a Pourbaix diagram (r2SCAN, with tabulated energies of ions and oxides) gives Hg₅Tl₂Te₆ in C2/c, #15 a maximum percentage of non-O, non-H atoms lost to dissolution or gas evolution at pH 7 from −0.7 to 0.7 V of 62 %, a volume of oxygen-bearing solid products relative to the original volume at the maximum Pourbaix decomposition energy (pH 7, −0.7 to 0.7 V) of 0.0 and a largest thermodynamic driving force for aqueous decomposition at pH 7 over the −0.7 to 0.7 V potential window of 0.41 eV atom⁻¹.
a Pourbaix diagram (r2SCAN, with tabulated energies of ions and oxides) predicts that copper indium diselenide in P4₁2₁2, #92 has a maximum percentage of non-O, non-H atoms lost to dissolution or gas evolution at pH 7 from −0.7 to 0.7 V of 50 %, a volume of oxygen-bearing solid products relative to the original volume at the maximum Pourbaix decomposition energy (pH 7, −0.7 to 0.7 V) of 0.8 and a largest thermodynamic driving force for aqueous decomposition at pH 7 over the −0.7 to 0.7 V potential window of 0.53 eV atom⁻¹.
a Pourbaix diagram (r2SCAN, with tabulated energies of ions and oxides) gives BiLiSe₂ in I4₁/amd, #141 a maximum percentage of non-O, non-H atoms lost to dissolution or gas evolution at pH 7 from −0.7 to 0.7 V of 75 %, a volume of oxygen-bearing solid products relative to the original volume at the maximum Pourbaix decomposition energy (pH 7, −0.7 to 0.7 V) of 0.0 and a largest thermodynamic driving force for aqueous decomposition at pH 7 over the −0.7 to 0.7 V potential window of 0.77 eV atom⁻¹.
a Pourbaix diagram (r2SCAN+rVV10, with tabulated energies of ions and oxides) gives LaOSe in P21/c a maximum percentage of non-O, non-H atoms lost to dissolution or gas evolution at pH 7 from −0.7 to 0.7 V of 100 %, a volume of oxygen-bearing solid products relative to the original volume at the maximum Pourbaix decomposition energy (pH 7, −0.7 to 0.7 V) of 0.0 and a largest thermodynamic driving force for aqueous decomposition at pH 7 over the −0.7 to 0.7 V potential window of 0.62 eV atom⁻¹.
a Pourbaix diagram (r2SCAN+rVV10, with tabulated energies of ions and oxides) gives SnCdTl₂Se₄ in I4̄2m, #121 a maximum percentage of non-O, non-H atoms lost to dissolution or gas evolution at pH 7 from −0.7 to 0.7 V of 88 %, a volume of oxygen-bearing solid products relative to the original volume at the maximum Pourbaix decomposition energy (pH 7, −0.7 to 0.7 V) of 0.2 and a largest thermodynamic driving force for aqueous decomposition at pH 7 over the −0.7 to 0.7 V potential window of 0.61 eV atom⁻¹.
a Pourbaix diagram (r2SCAN+rVV10, with tabulated energies of ions and oxides) gives Bi₂Pb₂Se₅ in P3̄m1, #164 a maximum percentage of non-O, non-H atoms lost to dissolution or gas evolution at pH 7 from −0.7 to 0.7 V of 67 %, a volume of oxygen-bearing solid products relative to the original volume at the maximum Pourbaix decomposition energy (pH 7, −0.7 to 0.7 V) of 0.0 and a largest thermodynamic driving force for aqueous decomposition at pH 7 over the −0.7 to 0.7 V potential window of 0.63 eV atom⁻¹.